Formula, Symmetry, Case, Theory, Remark, Result, observed
PdNi6Cu2Sn3, P-3m1, -3% biaxial strain in the (0001) plane, PBEsol, -, strain normal to the (0001) plane 2.618 %, -
Ga3Al2P5, Cm, -3% uniaxial strain along [100], GFN1-xTB (tight binding), -, "energy relative to the unstrained cell 7.497 meV/atom; uniaxial stress, positive in tension -3.664 GPa", -
hexagonal-diamond Ge, -, -, PET-OMat-S (machine-learned potential), without LO-TO splitting, highest zone-center phonon frequency 276 cm⁻¹, "highest zone-centre phonon 299 cm⁻¹ (4-layer polytype, powder, Raman)"
Y2ScInN4, P2/m, -, PBEsol, -, hole mass (harmonic mean over directions) 0.396 m_e; shear modulus (Hill average) 110.6 GPa; Young's modulus (Hill average) 275.3 GPa; Poisson's ratio (Hill average) 0.245; longitudinal speed of sound in a polycrystal 7.241 km/s, -
B2 RuAl, -, -1% biaxial strain in the (111) plane, CHGNet 0.3.0 (machine-learned potential), -, volume 13.4 Å³ per atom, unstrained RuAl (Pm-3m): volume 13.39 Å³/atom (diffraction)
CePtGa3, I-4m2, -, WC, -, formation energy -0.68 eV per atom, -
InGaAl2O6, Cm, +1% uniaxial strain along [001], LDA, -, longest distance from Al to its first shell of neighbours 2.097 Å; mean transverse strain -0.560 %, -
δ′-NbN, -, "+2.4% biaxial strain in the (0001) plane, other dimensions held", PET-MAD-S 1.6 (machine-learned potential), -, "energy relative to the unstrained cell 24.61 meV/atom; mean in-plane stress, positive in tension 14.81 GPa", -
BaMoS3, P63/mmc, -, PET-OMat-S (machine-learned potential), -, elastic constant C44 8.71 GPa; Poisson's ratio (Hill average) 0.346; longitudinal speed of sound in a polycrystal 3.900 km/s; transverse speed of sound in a polycrystal 1.895 km/s; elastic Debye temperature 221.8 K, -
PtNiSi2, P4mm, -, rev-vdW-DF2, -, volume 13.4 Å³ per atom, -
Ba2TiSnO6, P4mm, "+1% biaxial strain in the (001) plane, other dimensions held", PBE, -, mean distance to the nearest neighbour 2.165 Å; shortest distance from Ti to its first shell of neighbours 1.808 Å; longest distance from Ti to its first shell of neighbours 2.018 Å, -
SiO2, C2, -, PBEsol, -, shortest distance from Si to another atom 1.620 Å, -
HgCdSTe, R3m, at 0.5 GPa, Stillinger-Weber (force field), -, volume 28.7 Å³ per atom, -
HF, Cmc21, -, rev-vdW-DF2, doubtful, mean distance to the nearest neighbour 1.050 Å; lattice constant a 5.246 Å; lattice constant b 3.419 Å; lattice constant c 3.983 Å; mean distance from the F site to its first shell of neighbours 1.050 Å, -
YNbO4, P2/c, -1% biaxial strain in the (010) plane, PBEsol, -, static dielectric constant 16.7, -
CuCrOS, Pm, -, PBEsol, without LO-TO splitting, highest zone-center phonon frequency 557 cm⁻¹, -
HfTi3Si3Ge, Pm, -, PET-OMAD-S (machine-learned potential), -, formation energy -0.81 eV per atom, -
Cd2MnSiO6, Fm-3m, -, MACE-MPA-0 (machine-learned potential), not the ground state, bulk modulus 169 GPa, -
Sr2PbTiO6, P4/mmm, -, r2SCAN, -, density 6.427 g/cm³; mean distance to the nearest neighbour 2.149 Å; lattice constant a 4.089 Å; lattice constant c 8.135 Å; mean distance from the Pb site to its 6 nearest neighbours 2.086 Å, -
WMo3S8, -, atomically thin sheet, PBEsol, -, calculated smallest direct gap 1.796 eV, -
NaSi2N3, Cmc2_1, -0.8% uniaxial strain along [010], PBEsol, -, volume 10.6 Å³ per atom, "unstrained NaSi2N3 (Cmc21): volume 10.59 Å³/atom (293 K, diffraction)"
LaMnCu2, P4/mmm, -, PET-OMat-S (machine-learned potential), not the ground state, volume 18.1 Å³ per atom, -
Sc2AlRuO6, R3, -, PBEsol, doubtful: it includes the strain energy of another functional's geometry, formation energy -2.69 eV per atom, -
Ge2As2Te5, P3m1, P3m1 order with 29% unlike pairs, vdW-DF, doubtful: it includes the strain energy of another functional's geometry, formation energy 0.04 eV per atom, -